[mBEEF] In2Cu in P4/nmm (remark: doubtful): DOS near EF (about ±0.2 eV) = 0.358 states/eV per atom
[DFT (PBEsol)] Cu5Mo in Cmmm: mean atomic volume = 12.1 Å³/atom
[r2SCAN-L] YSc3In2N6 in P3m1: mean atomic volume = 12.4 Å³/atom
[HSE06 hybrid DFT] AlBN2 in Cm, -1.5% biaxial strain parallel to (001): calculated VBM–CBM gap = 4.20 eV
[DFT-LDA] AlTe in P6_3/mmc: DOS near EF (about ±0.2 eV) = 0.294 states/eV per atom, Fermi-surface average of vF = 8.665 10⁵ m/s, ΔE relative to R3m = 100.2 meV per atom
[DFT (PBEsol)] B20 AlPt: electrical resistivity at 300 K = 23.9 μΩ·cm [measured: resistivity 51 μΩ cm (cubic chiral B20 (FeSi type), single crystal, 300 K, electrical transport)]
[r2SCAN meta-GGA] SnInAg2 in Amm2: K0 = 65 GPa
[HSEsol] CaZn3 in Pm-3m: calculated VBM–CBM gap = 0.00 eV
[DFT-LDA] Na2ClI in I-42d: electron effective mass m* = 0.38 mₑ
[SOGGA] TaK3S4 in P-43m: mean atomic volume = 56.3 Å³/atom [measured: TaK3S4 (Pnma): volume 29.71 Å³/atom (293 K, diffraction)]
[DFT (PBEsol)] Fe2TlNaO4 in C2 (remark: doubtful): cell length b = 8.993 Å
[r2SCAN meta-GGA] Al4P2AsSb in R3m: directionally averaged hole effective mass (harmonic mean) = 0.285 mₑ